Simulation summary

In2TeSe (Cm), sheet, 2 layers | HSE06@PBE | computed band gap: 1.54 eV
ZnIn6GeN8 (P3m1), neutral N vacancy (V_N) (site 4 of 4), supercell of 32 atoms | DFT-PBE (remark: doubtful: the result may have an error that comes from the set-up or the analysis) | mean outward shift of the defect site's first shell of neighbours: 0.000 Å
GeSb2Te4 (R3m), neutral Te vacancy (next to 3 Sb), 28-atom cell, from the pure elements | DFT-PBEsol (remark: doubtful: it includes the strain energy of another functional's geometry) | defect formation energy: 1.59 eV
rammelsbergite (nickel diarsenide), (100) face, film thickness 7.0 Å | DFT-r2SCAN | density of states within about 0.2 eV of the Fermi level: 0.461 states/eV per atom
ZnSnTe3(11-20) slab (R3m), film thickness 6.3 Å | DFT-PBEsol | electron affinity: 4.99 eV
InGa3Al2P6 (R3), neutral Al vacancy (V_Al) (site 1 of 2), 24 atoms per supercell, pure elements as reference | PBEsol+D3 (remark: doubtful: it includes the strain energy of another functional's geometry) | defect formation energy: 4.78 eV
GaAl5As3P3 (Pmm2) | RPBE | computed band gap: 1.40 eV
WMoS4 (Cm) | HSE06@PBE | computed band gap: 1.49 eV; vs experimental value: WMoS4 (alloy, P63/mmc): band gap = 1.4 eV (photoluminescence at ambient conditions)
ZrOSe(001) slab (P2_13), film thickness 11.6 Å | HSE03 | electron affinity: 2.74 eV
In2GaAlO6(11-20) slab (R-3), film thickness 5.3 Å | DFT-PBEsol | surface energy: 0.93 J/m2
GaAl4As3Sb2 (Cm) | DFT-r2SCAN | lattice constant a: 7.198 Å | lattice constant b: 4.156 Å | lattice constant c: 17.17 Å
GeBiSbTe4 (R3m), sheet, 1 layer | HSE06@PBE | computed smallest direct gap: 1.305 eV; vs experimental value: bulk GeBiSbTe4 (trigonal, R-3m): band gap = 0.2 eV
Ga4Al3Zn (Cm) | DFT-PBE | density: 4.493 g/cm³ | mean distance to the nearest neighbour: 2.524 Å | lattice constant a: 12.12 Å | lattice constant b: 4.292 Å | lattice constant c: 7.986 Å | β of the conventional cell: 130.8 °
NiTi2 (Fm-3m) | DFT (LDA) | density of states within about 0.2 eV of the Fermi level: 1.786 states/eV per atom
zincblende cadmium sulfide, neutral S on the Cd site (S_Cd), supercell of 32 atoms | DFT-PBEsol (remark: doubtful) | largest shift of a host atom: 0.141 Å
B6P5As (Cm) | DFT-PBEsol | bulk modulus: 164 GPa
SrFe2As2 (Sr-122) (I4/mmm) | PET-OMat-S (machine-learned potential) | energy of formation: -0.52 eV/atom
Cs2SnI6 (Fm-3m) | DFT-PBEsol | computed band gap: 0.00 eV
Hf4Al2CN(11-20) slab (P-3m1), film thickness 6.4 Å | PET-OMat-S (machine-learned potential) | surface energy: 1.94 J/m2
Yb (Fm-3m), neutral Yb vacancy, 27-atom cell, from the pure elements | DFT-PBEsol | defect formation energy: 1.21 eV
Au2In3Sn(10-11) slab (R-3m), film thickness 4.0 Å | vdW-DF-C09 | work function: 4.07 eV
Zn5S3Se2(11-20) slab (R3m), film thickness 5.8 Å | DFT-PBEsol | electron affinity: 3.55 eV
CdZn2Te3 (P6_3mc), substitutional In impurity at the Zn site (In_Zn) (site 1 of 2), 1 out of 12 | SevenNet-l3i5 (machine-learned potential) | substitution energy: 0.27 eV
NiCuAl2 (P4/mmm) | PET-OMat-S (machine-learned potential) | bulk modulus: 137 GPa